Calculated properties

According to r²SCAN, La2Sn2O7 in P2_1/c has an energy of formation of -2.6 eV/atom. In the lab, La2Sn2O7 (Fd-3m) shows a formation enthalpy of -3091 kJ/mol (drop solution calorimetry with the oxides' enthalpies).
According to r2SCAN+rVV10, α-Sr (NSP calculation) has an energy of formation of 0.0 eV/atom.
According to r²SCAN, V3Mn4Al in Pmmm has an energy of formation of -0.3 eV/atom.
According to r²SCAN, LaNbN2 in R-3m has an energy of formation of -1.4 eV/atom.
At the r²SCAN level, MgZr2N in R-3m shows an energy of formation of -1.0 eV/atom.
At the r²SCAN level, Ti5NbMn4 in P4/mmm (NSP calculation) shows an energy of formation of 0.0 eV/atom.
According to r²SCAN, LaNi3In2 in P-62m has an energy of formation of -0.3 eV/atom.
According to HSE06, Cr2GeO5 in Cmcm has an energy of formation of -2.0 eV/atom.